Simulation summary

| crystal | symmetry | functional | volume [Å³/atom] | experimental value |
|---|---|---|---|---|
| monoclinic Pt₂Sr₆N | No. 14 | DFT-r2SCAN | 31.4 | - |
| triclinic SnKS₃ | No. 2 | r2SCAN+rVV10 | 26.3 | - |
| orthorhombic Mn₄SrP₂ | No. 65 | DFT-r2SCAN | 17.3 | - |
| monoclinic NbCrS₅ | No. 11 | r2SCAN+rVV10 | 18.7 | - |
| tetragonal Pt₂MoTi | No. 123 | DFT-r2SCAN | 15.1 | - |
| monoclinic Ac₂BaK₃O₆ | No. 12 | DFT-r2SCAN | 20.3 | - |
| CsCm(SeO4)2 | P-3 | DFT-r2SCAN | 19.8 | - |
| triclinic AuAsSe₄ | No. 2 | r2SCAN+rVV10 | 29.1 | - |
| tetragonal TiFr₄Se₄ | No. 121 | r2SCAN+rVV10 | 42.2 | - |
| trigonal GaInZn₂La₂ | No. 156 | DFT-r2SCAN | 24.5 | - |
| trigonal GaCdLiF₆ | No. 163 | DFT-r2SCAN | 11.8 | - |
| orthorhombic Al₆AuRu₅ | No. 71 | DFT-r2SCAN | 13.5 | - |
| tetragonal CmSiO₄ | No. 141 | DFT-r2SCAN | 12.8 | - |
| monoclinic SnPb₂Cl₈ | No. 12 | r2SCAN+rVV10 | 27.8 | - |
| orthorhombic ZnAgRbSe₂ | No. 67 | r2SCAN+rVV10 | 27.0 | - |
| NpPuO6 | P-1 | r2SCAN+rVV10 | 12.9 | - |
| triclinic PtLa₆Br₁₀ | No. 2 | r2SCAN+rVV10 | 33.0 | - |
| triclinic C₂₆H₁₀F₂N₄Se₂ | No. 2 | r2SCAN+rVV10 | 11.1 | volume = 11.88 Å³/atom (295 K, diffraction) |
| tetragonal AlZnIr₂Mn₂Ti₂ | No. 115 | DFT-r2SCAN | 14.3 | - |
| cubic Zn₂PtMg | No. 225 | DFT-r2SCAN | 14.8 | - |
| rhombohedral Ag₃PtPd₃ | No. 148 | DFT-r2SCAN | 15.9 | - |
| orthorhombic FeZr₂Sc | No. 62 | DFT-r2SCAN | 20.4 | - |
| monoclinic Ga₄Pt₂Sr₃ | No. 12 | DFT-r2SCAN | 24.1 | - |
| monoclinic Co₄Fe | No. 12 | DFT-r2SCAN | 11.1 | - |
| triclinic Y₂EuSi₃O₁₀ | No. 2 | DFT-r2SCAN | 12.8 | - |
| KRhH2F8 | P-1 | r2SCAN+rVV10 | 13.1 | - |
| EuHg2In | Fm-3m | DFT-r2SCAN | 25.2 | - |
| Eu4OBr6 | P63mc | r2SCAN+rVV10 | 27.7 | volume = 28.51 Å³/atom (diffraction) |
| rhombohedral Rb₂GeTe₃O₁₂ | No. 166 | DFT-r2SCAN | 13.9 | - |
| RbGaH2AsO4F3 | C2/c | DFT-r2SCAN | 13.4 | - |
| Nb12NiGa3 | Pmmm | DFT-r2SCAN | 17.0 | - |
| cubic AlFr₃H₆ | No. 225 | DFT-r2SCAN | 20.6 | - |